Simulation summary

When InAl2As3 (No. 9) is calculated with HSE06+D3, the computed minimum vertical gap between the valence and conduction bands is 2.26 eV, the computed electronic band gap E_g with SOC included is 1.94 eV, the D_calc is 4.60 g/cm³ and the decomposition energy ΔE_d (compound minus competing phases) is 3 meV per atom.
When Ca10(O2)(PO4)6 (P1) is calculated with HSE06 hybrid DFT, the computed minimum vertical gap between the valence and conduction bands is 4.87 eV.
When witherite (barium carbonate) is calculated with HSE06 hybrid DFT, the computed minimum vertical gap between the valence and conduction bands is 6.27 eV.
We ran HSE06 hybrid DFT on germanium diselenide (No. 164) and found that its computed minimum vertical gap between the valence and conduction bands is 1.08 eV and its computed electronic band gap E_g with SOC included is 0.33 eV. Experimentally, GeSe2 (P21/c) has a band gap of 2.5 eV (crystalline) and a band gap of 2.74 eV (at an unstated temperature).
When LaY2N3 (P61) is calculated with HSE06 hybrid DFT, the computed minimum vertical gap between the valence and conduction bands is 1.90 eV and the computed electronic band gap E_g with SOC included is 1.91 eV.
When ordered Sn0.125Ge0.5Si0.375 (No. 38) is calculated with HSE06 hybrid DFT, the computed minimum vertical gap between the valence and conduction bands is 0.66 eV and the computed electronic band gap E_g with SOC included is 0.48 eV.
We ran r2SCAN meta-GGA on Cs2CuGaBi2 (No. 84) and found that its computed minimum vertical gap between the valence and conduction bands is 1.04 eV.
When Be5Al6Ge5As16 (No. 81) is calculated with HSE06 hybrid DFT, the computed minimum vertical gap between the valence and conduction bands is 0.89 eV, the computed electronic band gap E_g with SOC included is 0.79 eV, the D_calc is 4.37 g/cm³ and the decomposition energy ΔE_d (compound minus competing phases) is 29 meV per atom.
When TaAsO4 (No. 33) is calculated with HSE06 hybrid DFT, the computed minimum vertical gap between the valence and conduction bands is 4.42 eV, the computed electronic band gap E_g with SOC included is 4.41 eV, the D_calc is 6.63 g/cm³ and the decomposition energy ΔE_d (compound minus competing phases) is 51 meV per atom.
We ran HSE06 hybrid DFT on ordered Sn0.75Ge0.25O2 (No. 71) and found that its computed minimum vertical gap between the valence and conduction bands is 2.84 eV and its computed electronic band gap E_g with SOC included is 2.84 eV.
We ran HSE06 hybrid DFT on MgZnSbN3 (No. 36) and found that its computed minimum vertical gap between the valence and conduction bands is 1.11 eV and its computed electronic band gap E_g with SOC included is 1.12 eV.
When RbScTe2 (P-3m1) is calculated with HSE06 hybrid DFT, the computed minimum vertical gap between the valence and conduction bands is 1.93 eV and the computed electronic band gap E_g with SOC included is 1.30 eV.
We ran HSE06 hybrid DFT on cubic ZrO2 (Fm-3m) and found that its computed minimum vertical gap between the valence and conduction bands is 5.38 eV. Experiment gives ZrO2 (monoclinic, P21/c) a smallest direct gap of 5.3 eV (electron energy loss spectroscopy).
We ran HSE06 hybrid DFT on Ba2BiNbO6 (R-3) and found that its computed minimum vertical gap between the valence and conduction bands is 3.18 eV. In the lab, Ba2BiNbO6 (double perovskite, R-3) shows a smallest direct gap of 3.24 eV (film, UV-vis transmission and reflection).
When bixbyite-type praseodymium sesquioxide is calculated with HSE06 hybrid DFT (remark: 4f levels left out), the computed minimum vertical gap between the valence and conduction bands is 5.08 eV.
When Ca2HfTiO6 (Pc) is calculated with HSE06 hybrid DFT, the computed minimum vertical gap between the valence and conduction bands is 4.40 eV and the computed electronic band gap E_g with SOC included is 4.36 eV.